Calculated properties

LuGaAl6O12 (space group R3) / DFT-PBE / formation energy per atom -2.89 eV per atom
B₁₂CrMo₂ (space group Immm) / DFT-PBEsol / formation energy per atom -0.24 eV per atom
HfO₄Ti (space group P2/c) / DFT-PBE / formation energy per atom -3.31 eV per atom; vs experimental value: HfO4Ti (orthorhombic alpha-PbO2 type, disordered, Pbcn): formation enthalpy = -2034 kJ/mol (powder, 298 K, oxide-melt solution calorimetry with tabulated oxide enthalpies)
Ba₂BiO₆Ta (space group C2/m) / DFT-PBE / formation energy per atom -2.57 eV per atom
HfZrO4 (space group Pmmn) / DFT-PBE / formation energy per atom -3.47 eV per atom
CoOPdSe (space group R3m) / DFT-PBE / formation energy per atom -0.34 eV per atom
ZnSiN2 (space group R3m) / DFT (LDA) / formation energy per atom -0.82 eV per atom
Pt₃S₅Se (space group R3), two-dimensional (2D) nanosheet, thickness 1 layer / PBE+D3(BJ) / formation energy per atom -0.31 eV per atom
Zr2Co6Cu6P7 (space group Pm) / DFT-PBE / formation energy per atom -0.49 eV per atom
rock-salt CV (space group Fm3̄m) / DFT-r2SCAN / formation energy per atom -0.59 eV per atom; vs experimental value: formation enthalpy = -102 kJ/mol (NaCl type, 298 K)
Hf₃S₄Se₂ (space group C2/m) / rev-vdW-DF2 (remark: doubtful: it includes the strain energy of another functional's geometry) / formation energy per atom -1.68 eV per atom
L12 Fe₃Ni (space group Pm3̄m) / vdW-DF (remark: doubtful: it includes the strain energy of another functional's geometry) / formation energy per atom 0.12 eV per atom
Ge₃PbSi₂ (space group P3m1) / PET-OMat-S (machine-learned potential) / formation energy per atom 0.19 eV per atom
YGaO3 (space group R3c) / DFT-PBEsol / formation energy per atom -2.80 eV per atom
MoSe₃TeW (space group Pmn2₁), two-dimensional (2D) nanosheet, thickness 1 layer / PBE+D3(BJ) / formation energy per atom -0.38 eV per atom
Cl₄CsKPd (space group Imma) / DFT-PBEsol / formation energy per atom -1.43 eV per atom